Simulation summary

* NiAs-type titanium monosulfide, under biaxial strain of +2.25% in the (0001) plane: DFT-PBE DOS near E_F (about ±0.2 eV) 0.771 states/eV per atom, Fermi velocity averaged over the Fermi surface 2.688 10⁵ m/s, strain energy 10.29 meV per atom, average in-plane stress (σ_xx + σ_yy)/2 (tensile > 0) 4.428 GPa
* RbMnTe2 [I-4m2], under biaxial strain of +3% in the (001) plane: DFT-PBEsol DOS near E_F (about ±0.2 eV) 0.443 states/eV per atom, Fermi velocity averaged over the Fermi surface 3.731 10⁵ m/s, spin polarisation in the vicinity of the Fermi level 99.78 %, maximum atom-resolved spin moment 3.736 μ_B, average in-plane stress (σ_xx + σ_yy)/2 (tensile > 0) 0.322 GPa
* Au4GaPb [R3], P = 6 GPa: RPBE DOS near E_F (about ±0.2 eV) 0.315 states/eV per atom
* Hg4S2SeTe [Pmmm]: DFT (LDA) (remark: doubtful) DOS near E_F (about ±0.2 eV) 0.432 states/eV per atom
* B2 RuGa [Pm-3m]: DFT-r2SCAN DOS near E_F (about ±0.2 eV) 0.832 states/eV per atom, Fermi velocity averaged over the Fermi surface 5.122 10⁵ m/s
* Si2CSn [Pmm2], P = 6 GPa: DFT-PBEsol DOS near E_F (about ±0.2 eV) 0.242 states/eV per atom, Fermi velocity averaged over the Fermi surface 8.830 10⁵ m/s
* Sc2PCl [Fmmm], P = 9 GPa: DFT-PBEsol DOS near E_F (about ±0.2 eV) 0.551 states/eV per atom
* NbO2 [I41/amd]: rev-vdW-DF2 DOS near E_F (about ±0.2 eV) 0.248 states/eV per atom
* Cu3PSb [Pmm2]: DFT-PBE (remark: doubtful) DOS near E_F (about ±0.2 eV) 0.352 states/eV per atom
* TiW3 [P2/m], +0.75% uniaxial deformation along [001]: DFT-PBE DOS near E_F (about ±0.2 eV) 0.865 states/eV per atom, strain energy 0.741 meV per atom, uniaxial stress (tension positive) 1.756 GPa
* nickel monosilicide [Pmmn], under biaxial strain of -0.75% in the (001) plane: DFT-PBE DOS near E_F (about ±0.2 eV) 0.289 states/eV per atom, Fermi velocity averaged over the Fermi surface 5.822 10⁵ m/s, strain energy 1.334 meV per atom, average in-plane stress (σ_xx + σ_yy)/2 (tensile > 0) -2.397 GPa
* CrMnP2S6 [C2], under biaxial strain of +1.5% in the (001) plane: vdW-DF (remark: doubtful) DOS near E_F (about ±0.2 eV) 0.456 states/eV per atom, spin polarisation in the vicinity of the Fermi level 47.94 %
* TaRhCu2 [P4/mmm]: DFT-PBE DOS near E_F (about ±0.2 eV) 1.020 states/eV per atom, Fermi velocity averaged over the Fermi surface 2.907 10⁵ m/s
* SnSi3CGe3 [Pm], under biaxial strain of +3% in the (001) plane: DFT-PBEsol DOS near E_F (about ±0.2 eV) 0.163 states/eV per atom, strain energy 16.12 meV per atom, average in-plane stress (σ_xx + σ_yy)/2 (tensile > 0) 4.267 GPa
* ordered Si0.5Ge0.25Sn0.25 [P3m1], -1.5% uniaxial deformation along [11-20]: DFT (LDA) DOS near E_F (about ±0.2 eV) 0.082 states/eV per atom, strain energy 1.817 meV per atom, uniaxial stress (tension positive) -1.579 GPa
* RuRhCo2 [P3m1], under biaxial strain of -0.75% in the (0001) plane: rSCAN DOS near E_F (about ±0.2 eV) 0.976 states/eV per atom, Fermi velocity averaged over the Fermi surface 3.716 10⁵ m/s, spin polarisation in the vicinity of the Fermi level -19.47 %, maximum atom-resolved spin moment 1.915 μ_B
* CoNi2Pd2 [R3m]: vdW-DF DOS near E_F (about ±0.2 eV) 1.317 states/eV per atom, spin polarisation in the vicinity of the Fermi level -73.63 %, maximum atom-resolved spin moment 1.775 μ_B
* hafnium nitride [Fm-3m], with the lattice vectors of NbN: WC DOS near E_F (about ±0.2 eV) 0.274 states/eV per atom
* In2NP [P3m1], +1.6% biaxial strain in the (10-10) plane, other dimensions held: DFT-r2SCAN DOS near E_F (about ±0.2 eV) 0.103 states/eV per atom, strain energy 6.361 meV per atom, average in-plane stress (σ_xx + σ_yy)/2 (tensile > 0) 3.158 GPa
* LiMg2 [P-3m1], uniaxial [11-20] strain of +2.25%, laterally clamped: DFT-r2SCAN DOS near E_F (about ±0.2 eV) 0.409 states/eV per atom
* Hg3SeTe2 [C222]: DFT-PBE DOS near E_F (about ±0.2 eV) 0.044 states/eV per atom
* NiFe [R-3m]: DFT-r2SCAN DOS near E_F (about ±0.2 eV) 0.823 states/eV per atom, Fermi velocity averaged over the Fermi surface 3.870 10⁵ m/s, spin polarisation in the vicinity of the Fermi level -67.80 %, maximum atom-resolved spin moment 2.819 μ_B; vs measured: NiFe (alloy, Fm-3m): ordered moment 2.6 μB (for Fe, neutron diffuse scattering)
* BaAl4 [I4/mmm], +4.5% biaxial strain in the (001) plane, other dimensions held: DFT-r2SCAN DOS near E_F (about ±0.2 eV) 0.278 states/eV per atom, strain energy 33.58 meV per atom, average in-plane stress (σ_xx + σ_yy)/2 (tensile > 0) 4.568 GPa
* Sr2TiTaO6 [P4/mmm], +1.5% biaxial strain parallel to (001), zero out-of-plane strain: DFT-PBEsol DOS near E_F (about ±0.2 eV) 0.213 states/eV per atom, strain energy 7.520 meV per atom, average in-plane stress (σ_xx + σ_yy)/2 (tensile > 0) 6.568 GPa
* TaGeSi [I4mm]: RPBE DOS near E_F (about ±0.2 eV) 0.289 states/eV per atom
* Zr2InC MAX phase: WC DOS near E_F (about ±0.2 eV) 0.292 states/eV per atom
* W4Mo3 [C2/m], uniaxial [001] strain of +1.5%, laterally clamped: DFT-PBE DOS near E_F (about ±0.2 eV) 0.533 states/eV per atom
* LaNi2P2 [I4/mmm], -1% uniaxial deformation along [110]: DFT-PBEsol DOS near E_F (about ±0.2 eV) 0.387 states/eV per atom
* rock-salt tungsten carbide: r2SCAN+D3(BJ)-ATM+SOC DOS near E_F (about ±0.2 eV) 0.512 states/eV per atom
* Hf2NbO6 [P-3m1], -3.6% uniaxial deformation along [0001]: PW91 (remark: doubtful: the average over energy may be far from the value at the Fermi level itself, and can even change the other way) DOS near E_F (about ±0.2 eV) 0.716 states/eV per atom
* ZrVMoSi6 [P2], under biaxial strain of +0.8% in the (001) plane: DFT-PBEsol DOS near E_F (about ±0.2 eV) 0.375 states/eV per atom, strain energy 2.346 meV per atom, average in-plane stress (σ_xx + σ_yy)/2 (tensile > 0) 3.284 GPa
* Ni3Zn3GaBi [Amm2]: DFT-PBE DOS near E_F (about ±0.2 eV) 0.476 states/eV per atom